Computed values

[GGA-PBEsol] Ba2Zn2PSbO (space group No. 1) (remark: doubtful: it relaxed to a cell whose proportions differ from the given one's by over 8%): cell volume per atom = 23.0 Å³/atom
[HSE] Cd2Zn3Se5 (space group I-4m2): cell volume per atom = 25.4 Å³/atom
[r2SCAN+rVV10] RbCrSe2 (rubidium chromium selenide) (space group No. 166): cell volume per atom = 24.4 Å³/atom
[r²SCAN] Ta2Co3Au2 intermetallic (space group No. 166): cell volume per atom = 14.8 Å³/atom
[r²SCAN] Y3LuAs2SbBi (space group No. 6): cell volume per atom = 27.1 Å³/atom
[r²SCAN] stannite CuZn2InS4 (space group I-42m): cell volume per atom = 20.4 Å³/atom
[N12] Sc2NbZn intermetallic (space group No. 123): cell volume per atom = 19.1 Å³/atom
[GGA-PBEsol] ZnGaNS (space group No. 26): cell volume per atom = 14.9 Å³/atom
[r2SCAN+D3(BJ)] In2S2Se (space group No. 166): cell volume per atom = 23.3 Å³/atom
[WC] ordered Mg0.5Cd0.25Hg0.25Te0.5Se0.5 (space group No. 1): cell volume per atom = 30.8 Å³/atom
[SCAN+rVV10] Au3VSe4 (gold vanadium selenide) (space group No. 215): cell volume per atom = 25.2 Å³/atom
[rigid-ion Morse (force field)] Si2GeO6 (space group C2): cell volume per atom = 13.7 Å³/atom
[PET-OMat-S (machine-learned potential)] Sr6Pt2Au (space group P-31m): cell volume per atom = 39.6 Å³/atom
[HSE] Li3Hg2In3Se3S5 (space group No. 1): cell volume per atom = 24.8 Å³/atom
[MS1] CeSnS4 (space group P4/mmm): cell volume per atom = 23.1 Å³/atom
[GGA-PBEsol] tetragonal CrB: cell volume per atom = 8.1 Å³/atom; vs measured: CrB (Cmcm): volume = 8.50 Å³/atom (diffraction)
[r2SCAN+SOC] Zr6N6Te2S (space group No. 162): cell volume per atom = 16.1 Å³/atom
[GGA-PBEsol] K4H3F (space group No. 139): cell volume per atom = 20.9 Å³/atom
[r²SCAN] NbSi2C3 (space group No. 44): cell volume per atom = 11.6 Å³/atom
[SevenNet-0 (machine-learned potential)] HfRu2Ge (hafnium ruthenium germanide) (space group No. 225): cell volume per atom = 15.3 Å³/atom
[HSE] CdBeZnHgTe4 (space group I-4): cell volume per atom = 29.9 Å³/atom
[r²SCAN] Ag2Bi2ZrO4Se2 (space group No. 139): cell volume per atom = 16.6 Å³/atom
[GGA-PBEsol] Zr2PdPtIn4 (space group P4/mmm): cell volume per atom = 19.3 Å³/atom
[r2SCAN+rVV10] V3CrMn intermetallic (space group No. 63): cell volume per atom = 12.0 Å³/atom
[r²SCAN] Li2Cu2TiS4 (lithium copper titanium sulfide) (space group No. 121): cell volume per atom = 18.9 Å³/atom
[GGA-PBEsol] Rh3Ni (space group Pmmm): cell volume per atom = 12.8 Å³/atom
[r²SCAN] MgCd3HgO5 (space group Cm): cell volume per atom = 12.8 Å³/atom
[GGA-PBEsol] Lu3In3Te2Se4 (space group No. 1) (remark: doubtful: it relaxed to a cell whose proportions differ from the given one's by over 8%): cell volume per atom = 28.2 Å³/atom
[r²SCAN] FeCo2 (space group C2/m): cell volume per atom = 11.3 Å³/atom
[r²SCAN] PbHfO3 (lead hafnium oxide) (space group No. 148): cell volume per atom = 17.4 Å³/atom; vs measured: PbHfO3 (Pbam): volume = 14.10 Å³/atom (100 K, diffraction)
[PET-OMat-S (machine-learned potential)] Y6Al2C (yttrium aluminum carbide) (space group No. 225): cell volume per atom = 25.3 Å³/atom
[PET-OMat-S (machine-learned potential)] double perovskite MgLa2RhO6: cell volume per atom = 12.6 Å³/atom; vs measured: volume = 12.37 Å³/atom (diffraction)